DFT results

We ran r²SCAN+rVV10 on BaZrF6 (P63/m) and found that its net magnetization is 0.00 μB per atom. When BaCaIrH$_{5}$ (P4/nmm) is calculated with DFT-HSE06, the calculated band gap E$_{g}$ is 1.04 eV. When strontium metasilicate (Cm) is calculated with DFT-PBE, the net magnetization is 0.00 μB per atom. We ran r²SCANh on Sr$_{2}$FeO$_{3}$I (I4mm) and found that its band gap calculated with the r2SCANh hybrid functional is 3.60 eV. When yttrium sesquitelluride (P2$_{1}$/m) is calculated with DFT-PBE, the E$_{f}$ is -1.39 eV per atom. When BaSmRu (Pbcm) is calculated with DFT-PBEsol (remark: 4f moments left out), the net magnetization is 0.00 μB per atom. We ran DFT-r2SCAN on RbCu$_{2}$VS$_{4}$ (Ama2) and found that its average volume per atom is 22.9 Å^3/atom. Measurements on RbCu2VS4 (Ama2) find a volume of 22.71 Å³/atom (293 K, diffraction). When Zr$_{2}$Cu$_{6}$Be$_{11}$ (R$\bar{3}$m) is calculated with DFT-r2SCAN, the E$_{f}$ is -0.21 eV per atom. When α-germanium monotelluride (R3m) is calculated with DFT-PBE, the E$_{f}$ is -0.09 eV per atom. Experimentally, it has a formation enthalpy of -7.8 kcal/mol (298 K). We ran HSEsol on Li$_{2}$SnSe$_{2}$ (P$\bar{3}$m1) and found that its net magnetization is 0.00 μB per atom. When RhRuF$_{6}$ (R$\bar{3}$) is calculated with r²SCAN+rVV10, the calculated density is 5.65 g/cm3 and the cohesion energy is 4.09 eV per atom. When MgAu$_{7}$Sb (Amm2) is calculated with r²SCAN+rVV10, the bulk modulus is 121 GPa. We ran DFT-r2SCAN on K$_{4}$MnO$_{4}$I (P3m1) and found that its largest atom-resolved magnetic moment is 1.44 Bohr magnetons, its J$_{s}$ is 0.00 T and its energy of the lowest non-ferromagnetic order relative to the ferromagnetic state is -1 meV per magnetic atom. We ran DFT-r2SCAN on Tl$_{5}$Se$_{2}$Br (I4/mcm) and found that its bulk modulus is 23 GPa. When YBi$_{2}$ (C2/m) is calculated with r²SCAN+rVV10, the net magnetization is 0.00 μB per atom. We ran DFT-r2SCAN on Li2GeAs (R-3m) and found that its E$_{f}$ is -0.53 eV per atom. We ran rev-vdW-DF2 on BrCl3O (P21) and found that its average volume per atom is 26.4 Å^3/atom. We ran DFT-r2SCAN on RbO3 (P21) and found that its calculated density is 3.15 g/cm3, its decomposition energy ΔE$_{d}$ (compound minus competing phases) is 45 meV per atom and its cohesion energy is 2.98 eV per atom. When K2ThCl6 (P21/c) is calculated with r²SCAN+rVV10, the calculated E$_{g}$^dir is 5.32 eV. When K$_{6}$U$_{2}$Mo$_{4}$O$_{21}$ (P$\bar{1}$) is calculated with r²SCAN+rVV10, the calculated density is 4.09 g/cm3, the decomposition energy ΔE$_{d}$ (compound minus competing phases) is 9 meV per atom and the cohesion energy is 5.61 eV per atom. When CsCu$_{3}$S$_{2}$ (C2/m) is calculated with r²SCAN+rVV10, the net magnetization is 0.00 μB per atom. We ran r²SCAN+rVV10 on CsMn$_{2}$AsTe (I4mm) and found that its calculated density is 5.16 g/cm3, its decomposition energy ΔE$_{d}$ (compound minus competing phases) is -15 meV per atom and its cohesion energy is 3.45 eV per atom. We ran DFT-r2SCAN on Ru2ReGa (Fm-3m) and found that its E$_{f}$ is 0.02 eV per atom. We ran HSEsol on WICl3 (C2/m) and found that its net magnetization is 0.00 μB per atom.